DFT results

Task: estimate the DFT (r2SCAN) result for VHf$_2$NbC$_4$ (Pmmm).
Answer: lattice constant a 3.182 Å, lattice constant b 4.479 Å and lattice constant c 6.353 Å

Task: estimate the DFT (PBEsol) result for Cs$_2$GeCS (P-6m2).
Answer: lattice constant a 3.572 Å, lattice constant c 11.93 Å, density 4.821 g/cm³, mean distance to the nearest neighbour 2.682 Å and shortest distance between two atoms 2.062 Å

Task: estimate the DFT (PBEsol) result for a (001) film of Ag (about 10 Å thick).
Answer: lattice constant a 2.867 Å, mean distance to the nearest neighbour 2.842 Å and height between the outermost atoms 8.017 Å

Task: estimate the DFT (PBE) result for CdZnSeS (Pmm2).
Answer: lattice constant a 4.072 Å, lattice constant b 4.120 Å and lattice constant c 5.881 Å

Q: What does PBE+D3(BJ) give for ordered SnS$_{0.75}$Se$_{1.25}$ (Cm)?
A: The lattice constant a is 24.62 Å, the lattice constant b is 3.777 Å, the lattice constant c is 6.536 Å and the β of the conventional cell is 105.3 °.

As measured, Au3Li (Pm-3m) has a = 3.973 Å (diffraction).
Q: What does DFT (PBEsol) give for L12 Au$_3$Li?
A: The lattice constant a is 3.982 Å, the density is 15.72 g/cm³, the mean distance to the nearest neighbour is 2.816 Å and the shortest distance between two atoms is 2.816 Å.

Q: What does DFT (PBE) give for Zr substituting for Sn in TiSnS4 (Imma) (1 in 6)?
A: The lattice constant a is 6.991 Å, the lattice constant b is 7.453 Å, the lattice constant c is 10.31 Å, the mean distance from the doped site to its 6 nearest neighbours is 2.567 Å and the change in volume per atom is -0.262 %.

Q: What does DFT (PBE) give for a sheet of Mg$_2$ZnCl$_6$?
A: The lattice constant a is 3.639 Å, the lattice constant b is 18.89 Å and the height between the outermost atoms is 2.763 Å.

Task: estimate the DFT (PBEsol) result for Nb incorporated on the Zr sublattice in ZrWCO (R3m) (1 in 7).
Answer: lattice constant a 3.139 Å, lattice constant c 16.25 Å, mean distance from the doped site to its 6 nearest neighbours 2.198 Å and change in volume per atom -0.710 %

Task: estimate the DFT (LDA) result for Ge incorporated on the Ga sublattice in InGaAsSb (R3m) (1 in 7).
Answer: lattice constant a 4.292 Å, lattice constant c 21.02 Å, mean distance from the doped site to its 4 nearest neighbours 2.628 Å and change in volume per atom 0.855 %

Task: estimate the DFT (PBE) result for Fe$_4$CoNi$_2$ (R-3m).
Answer: lattice constant a 4.035 Å, lattice constant c 17.18 Å, density 8.222 g/cm³, mean distance to the nearest neighbour 2.426 Å and shortest distance between two atoms 2.410 Å

Task: estimate the DFT (r2SCAN) result for Cu$_2$InScO$_4$ (P-3m1).
Answer: lattice constant a 3.260 Å, lattice constant c 11.46 Å, density 5.524 g/cm³, mean distance to the nearest neighbour 1.904 Å and shortest distance between two atoms 1.816 Å